Computed values

| compound | symmetry | case | lab value | theory | remark | result |
|---|---|---|---|---|---|---|
| ordered Ga0.5Al0.5Sb | R3m | neutral Ga_Al, 28-atom cell | - | HSE06@PBE | - | calculated widest band gap in the vicinity of the Fermi level 0.776 eV; calculated HOMO-LUMO energy gap ΔEHL 0.776 eV |
| ordered Ga0.5Al0.5N | P3m1 | B_Ga, 1 in 9 | - | PBE0@PBE | - | calculated widest band gap in the vicinity of the Fermi level 4.774 eV; calculated HOMO-LUMO energy gap ΔEHL 4.774 eV |
| ordered W0.5Mo0.5O3 | P4mm | neutral V_O (next to 1 W), 32-atom cell | - | r²SCAN | - | calculated widest band gap in the vicinity of the Fermi level 0.512 eV; calculated HOMO-LUMO energy gap ΔEHL 0.000 eV |
| WSSe | - | sheet | - | GGA-PBE | - | calculated widest band gap in the vicinity of the Fermi level 1.734 eV; calculated HOMO-LUMO energy gap ΔEHL 1.734 eV |
| ordered W0.5Mo0.5Te2 | P-6m2 | - | - | r2SCAN+rVV10 | - | calculated widest band gap in the vicinity of the Fermi level 0.914 eV; calculated HOMO-LUMO energy gap ΔEHL 0.914 eV |
| Cd2SSe | P3m1 | - | - | GGA-PBEsol | - | calculated widest band gap in the vicinity of the Fermi level 0.478 eV; calculated HOMO-LUMO energy gap ΔEHL 0.478 eV |
| ordered Zn0.75Cd0.25Se | P-43m | Cu_Cd, 1 in 4 | Zn0.75Cd0.25Se (alloy, F-43m): band gap 2.46 eV (film, 15 K, photoluminescence) | GGA-PBEsol | - | calculated widest band gap in the vicinity of the Fermi level 0.659 eV; calculated HOMO-LUMO energy gap ΔEHL 0.000 eV |
| W2S3Se | P-3m1 | - | - | HSE | - | calculated widest band gap in the vicinity of the Fermi level 1.211 eV; calculated HOMO-LUMO energy gap ΔEHL 1.211 eV |
| SiGeN2O | P21 | Sb substituting for Ge, 1 in 6 | - | HSE06@PBE | doubtful | calculated widest band gap in the vicinity of the Fermi level 1.755 eV |
| spinel CuAl5S8 | - | neutral V_S (next to 3 Al and 1 Cu), 28-atom cell | - | r²SCAN | - | calculated widest band gap in the vicinity of the Fermi level 1.122 eV; calculated HOMO-LUMO energy gap ΔEHL 1.122 eV |
| ordered GaAs0.75P0.25 | P-43m | Sb_P, 1 in 4 | GaAs0.75P0.25 (alloy, F-43m): band gap 1.72 eV (film, photoluminescence) | HSE06@PBE | - | calculated widest band gap in the vicinity of the Fermi level 1.411 eV; calculated HOMO-LUMO energy gap ΔEHL 1.411 eV |
| LaYAlGaO6 | R3 | neutral Ga vacancy, 40-atom cell | - | GGA-PBE | - | calculated widest band gap in the vicinity of the Fermi level 4.574 eV; calculated HOMO-LUMO energy gap ΔEHL 0.000 eV |